Calculations on Cu3Au (space group Pmmm) with PET-OMat-S (machine-learned potential) yield a bulk modulus B0 of 141 GPa. When Cu3Au (Pm-3m) is measured, the bulk modulus is 152 GPa.
Calculations on La3NOS2 (space group C2/m) with DFT (PBEsol) yield a bulk modulus B0 of 67 GPa.
Calculations on Y5Cu4Ga (space group P4/mmm) with DFT (PBEsol) yield a bulk modulus B0 of 77 GPa.
With DFT (PBEsol), we obtain for SrCaPd2Ga4Si2 (space group C2) a bulk modulus B0 of 86 GPa.